DD-r2SCANH run on Br6KV [C2/m, #12] finished: computed bandgap energy = 1.29 eV
DFT (r2SCAN) run on Ir2SbAsSe2 [P21], -0.75% uniaxial strain along [001] finished: lowest zone-center optical phonon frequency (negative if imaginary) = 109.0 cm⁻¹, average electronic part of the relative permittivity = 15.72, polarization-averaged long-wavelength refractive index = 3.965
r2SCAN+D3(BJ) run on AlInMgS4 [P222, #16] finished: E_form = -1.26 eV atom⁻¹
DFT (r2SCAN) run on GaLa3O6 [Cmc21, #36], at 12 GPa finished: atomic volume = 14.6 Å³/atom
HISS run on ordered In0.25Al0.75N [Amm2, #38] finished: computed bandgap energy = 4.00 eV
DFT-PBEsol run on Bi2CaMg2 [P-3m1, #164] finished: atomic volume = 29.5 Å³/atom [expt.: volume = 29.57 Å³/atom (173 K, diffraction)]
GFN1-xTB (tight binding) run on MoS3SeTi [P3m1, #156] (remark: doubtful: it relaxed to a cell whose proportions differ from the given one's by over 8%) finished: lowest zone-center optical phonon frequency (negative if imaginary) = 10.96 cm⁻¹
DFT-PBEsol run on GdOSbTa [P4/nmm, #129] finished: E_form = -1.67 eV atom⁻¹
DFT-PBEsol run on AuNi2 [Fd-3m, #227] finished: DOS within ~0.2 eV of EF = 0.984 states/eV per atom, unscreened plasma energy averaged over polarisation directions = 4.963 eV, mean ρ0 × λ over crystal directions = 7.556 10⁻¹⁶ Ω m²
hybrid DFT (HSE06) run on hexagonal iron germanide [P6/mmm, #191], -1.2% uniaxial strain along [1-100] finished: computed bandgap energy = 0.00 eV [expt.: unstrained FeGe (hexagonal kagome (CoSn type), P6/mmm): band gap = 0 eV (metallic, no gap)]
MACE-MPA-0 (machine-learned potential) run on Ir5V3 [Amm2, #38] finished: arithmetic mean of the Voigt and Reuss shear moduli = 138.9 GPa, polycrystalline Young's modulus (Hill) = 359.7 GPa, VRH Poisson's ratio = 0.295, longitudinal wave speed cL in a polycrystal = 5.376 km s⁻¹, aggregate shear-wave velocity VS = 2.897 km s⁻¹, Debye temperature from elastic wave velocities = 399.8 K
GFN1-xTB (tight binding) run on C2NTi3 [P-3m1, #164], +2.4% uniaxial strain along [1-100], other dimensions held finished: lowest zone-center optical phonon frequency (negative if imaginary) = 135.6 cm⁻¹